DFT results

AM05 run on fcc strontium finished: calculated band gap = 0.00 eV [experimental value: band gap 0 eV (a metal, no gap)]